When neutral titanium on the tellurium site (TiTe) (next to 3 Hf) in a sheet of Hf<sub>2</sub>TiTe<sub>6</sub> (27-atom supercell) is calculated with HSEsol (remark: doubtful), the work function is 4.68 eV. We ran LDA on neutral platinum on the germanium site (PtGe) in NbPtGe (P-6m2) (36-atom supercell) and found that its density of states within about 0.4 eV of the Fermi level is 0.646 states/eV per atom. We ran r2SCAN+SOC on an aluminum substitutional on indium (AlIn) (site 2 of 2) in In<sub>3</sub>GaAs<sub>2</sub>Sb<sub>2</sub> (Pmm2) (1 in every 12 substituted) (remark: doubtful: it includes the strain energy of another functional's geometry) and found that its substitution energy is -0.21 eV. When a neutral gallium monovacancy (VGa) (site 2 of 3) in YCu<sub>6</sub>Ga<sub>6</sub> (C2/m) (26 atoms per supercell, pure elements as reference) is calculated with HSE06 (remark: doubtful: it includes the strain energy of another functional's geometry), the formation energy is 1.57 eV. We ran r2SCAN+D3(BJ)-ATM on Ga<sub>5</sub>N<sub>2</sub>P<sub>2</sub>As (Imm2) and found that its theoretical widest gap near the Fermi level is 0.908 eV and its theoretical gap between filled and empty levels is 0.908 eV. We ran r2SCAN on a fluorine substitutional on oxygen (FO) in CdZn<sub>3</sub>O<sub>4</sub> (P-43m) (1 in every 16 substituted) and found that its theoretical widest gap near the Fermi level is 0.648 eV and its theoretical gap between filled and empty levels is 0.000 eV. Experimentally, CdZn3O4 (alloy, P63mc) has a band gap of 2.46 eV (film, near-band-edge luminescence). When GdNi3PdIn (R3m) is calculated with PBEsol, the formation energy is -0.46 eV/atom. When the (010) surface of Ca2PF (Pmmn) (4.2 Å film) is calculated with PBEsol, the ionization energy is 2.49 eV.